Q: What does DFT (PBEsol) give for tetragonal MgHg4Se2Te3 (I-4m2, No. 119)?
A: The calculated density is 7.166 g cm⁻³, the mean NN distance is 2.722 Å, the a is 4.513 Å, the length of lattice vector c is 31.12 Å and the ⟨d⟩ from the Hg site to its 4 NNs is 2.781 Å.

Task: estimate the DFT (PBEsol) result for monoclinic SnHgZnO3 (Cm, No. 8) (at 8 GPa).
Answer: calculated density 9.364 g cm⁻³, mean NN distance 2.042 Å and ⟨d⟩ from the Sn site to its 4 NNs 2.078 Å

Q: What does DFT (PBEsol) give for MoSTe (F-43m)?
A: The calculated density is 6.511 g cm⁻³, the mean NN distance is 2.505 Å, the a is 10.14 Å and the ⟨d⟩ from the Mo site to its 3 NNs is 2.350 Å.

Task: estimate the DFT (PBEsol) result for cubic ZrCu (Pm-3m, No. 221).
Answer: calculated density 7.653 g cm⁻³, mean NN distance 2.794 Å, a 3.226 Å and ⟨d⟩ from the Zr site to its 8 NNs 2.794 Å
Measurements on ZrCu (Pm-3m) find a = 3.262 Å (CsCl type). Measurements on ZrCu (amorphous) find a density of 7.3 g/cm³ (metallic glass).

Q: What does DFT (PBE) give for orthorhombic Rb2Pd3Te4 (Fddd, No. 70)?
A: The calculated density is 5.552 g cm⁻³, the mean NN distance is 2.940 Å, the a is 6.910 Å, the cell parameter along the b axis is 11.99 Å, the length of lattice vector c is 28.91 Å and the ⟨d⟩ from the Te site to its 3 NNs is 2.651 Å.

Q: What does rev-vdW-DF2 give for trigonal Bi2MnGeTe5 (P3m1, No. 156)?
A: The calculated density is 7.155 g cm⁻³, the mean NN distance is 2.988 Å, the a is 4.297 Å, the length of lattice vector c is 17.17 Å and the ⟨d⟩ from the Bi site to its 6 NNs is 3.171 Å.

Q: What does DFT (PBE) give for hexagonal Pb2CuS3 (P-6, No. 174)?
A: The calculated density is 5.368 g cm⁻³, the mean NN distance is 2.424 Å, the a is 7.002 Å, the length of lattice vector c is 4.183 Å and the average distance from the Pb site to the atoms in its nearest-neighbour shell is 2.892 Å.

Q: What does DFT (PBEsol) give for fluorite-type CoSi2 (Fm-3m, No. 225) (-3% biaxial strain in the (001) plane)?
A: The calculated density is 5.163 g cm⁻³, the mean NN distance is 2.293 Å, the min. Si–1NN distance is 2.293 Å, the longest Si bond length in the first coordination shell is 2.293 Å and the lattice strain perpendicular to the (001) planes is 4.140 %.
Measurements on unstrained CoSi2 (cubic, Fm-3m) find a density of 5 g/cm³.

Task: estimate the DFT (PBE) result for W2TeO9 (Imma) (Imma order with 67% unlike pairs).
Answer: calculated density 5.845 g cm⁻³, mean NN distance 1.905 Å, a 7.650 Å, cell parameter along the b axis 12.85 Å and length of lattice vector c 7.394 Å

Task: estimate the DFT (PBEsol) result for cubic MnFeCoGe (F-43m, No. 216).
Answer: calculated density 8.946 g cm⁻³, mean NN distance 2.445 Å, a 5.645 Å and ⟨d⟩ from the Ge site to its 8 NNs 2.445 Å
Experiment gives MnFeCoGe (F-43m) a = 5.76 Å (quaternary Heusler, Y type, quoted from earlier experiment).

Task: estimate the DFT (PBEsol) result for rhombohedral Hg4P (R-3m, No. 166).
Answer: calculated density 12.85 g cm⁻³, mean NN distance 3.016 Å, a 3.016 Å, length of lattice vector c 41.00 Å and ⟨d⟩ from the P site to its 12 NNs 3.041 Å

Task: estimate the DFT (PBE) result for SnZnO2 (P3m1).
Answer: calculated density 5.449 g cm⁻³, mean NN distance 2.095 Å, a 3.380 Å, length of lattice vector c 13.31 Å and ⟨d⟩ from the Sn site to its 4 NNs 2.453 Å

Q: What does DFT (PBEsol) give for orthorhombic YIn2N3 (Immm, No. 71)?
A: The calculated density is 7.579 g cm⁻³, the mean NN distance is 2.324 Å, the a is 3.347 Å, the cell parameter along the b axis is 4.798 Å, the length of lattice vector c is 9.838 Å and the ⟨d⟩ from the In site to its 6 NNs is 2.352 Å.

Task: estimate the DFT (PBE) result for SnGeSi6 (Cm) (Cm order with 50% unlike pairs).
Answer: calculated density 3.311 g cm⁻³, mean NN distance 2.413 Å, a 13.87 Å, cell parameter along the b axis 7.990 Å, length of lattice vector c 9.770 Å and angle between the a and c axes of the conventional cell 90.16 °

Q: What does DFT (PBE) give for tetragonal Bi2RuAlO6 (P4/mmm, No. 123)?
A: The calculated density is 9.046 g cm⁻³, the mean NN distance is 2.075 Å, the a is 5.542 Å, the length of lattice vector c is 3.838 Å and the ⟨d⟩ from the Ru site to its 6 NNs is 1.984 Å.

Task: estimate the DFT (PBEsol) result for orthorhombic In2AlN3 (Imm2, No. 44).
Answer: calculated density 6.077 g cm⁻³, mean NN distance 1.981 Å, a 3.360 Å, cell parameter along the b axis 10.15 Å, length of lattice vector c 4.784 Å and ⟨d⟩ from the N site to its 4 NNs 2.073 Å

Task: estimate the DFT (PBEsol) result for Hg2SSe (Cm).
Answer: calculated density 7.806 g cm⁻³, mean NN distance 2.580 Å, a 15.72 Å, cell parameter along the b axis 4.254 Å, length of lattice vector c 7.372 Å and angle between the a and c axes of the conventional cell 117.9 °

Q: What does PBE+D3(BJ) give for Sc3B5Sb8 (P3m1)?
A: The calculated density is 6.116 g cm⁻³, the mean NN distance is 2.389 Å, the a is 3.622 Å, the length of lattice vector c is 27.79 Å and the average distance from the Sc site to the atoms in its nearest-neighbour shell is 2.846 Å.

Q: What does DFT (PBE) give for orthorhombic CdNiO2 (Pmmm, No. 47)?
A: The calculated density is 7.191 g cm⁻³, the mean NN distance is 2.272 Å, the a is 3.212 Å, the cell parameter along the b axis is 3.214 Å, the length of lattice vector c is 4.544 Å and the ⟨d⟩ from the Cd site to its 6 NNs is 2.272 Å.

Task: estimate the DFT (PBEsol) result for SiO2 (P6222) (at 4 GPa).
Answer: calculated density 2.475 g cm⁻³, mean NN distance 1.606 Å and shortest interatomic distance involving Si 1.606 Å
In experiments on SiO2 (β-quartz, P6222) at ambient pressure, the density is 2.53 g/cm³.

Task: estimate the DFT (PBE) result for Sr2FeOsO6 (P4/mmm) (P4/mmm order with 67% unlike pairs).
Answer: calculated density 6.931 g cm⁻³ and mean NN distance 2.122 Å

Task: estimate the DFT (PBEsol) result for rhombohedral MgCdCu2O4 (R3m, No. 160).
Answer: calculated density 5.483 g cm⁻³, mean NN distance 1.979 Å, a 3.260 Å, length of lattice vector c 32.36 Å and ⟨d⟩ from the Cu site to its 4 NNs 1.954 Å

Task: estimate the DFT (PBEsol) result for cubic BaZrO3 (Pm-3m) (at 8 GPa, started as R3m).
Answer: calculated density 6.524 g cm⁻³, mean NN distance 2.235 Å and shortest interatomic distance involving Zr 2.064 Å
In the lab, BaZrO3 (cubic, Pm-3m) at ambient pressure shows a density of 6.26 g/cm³ (theoretical (X-ray) density).

Task: estimate the DFT (PBEsol) result for rhombohedral Mo2Zr2TiN5 (R-3m, No. 166).
Answer: calculated density 7.822 g cm⁻³, mean NN distance 2.170 Å, a 3.099 Å, length of lattice vector c 37.70 Å and ⟨d⟩ from the Mo site to its 6 NNs 2.174 Å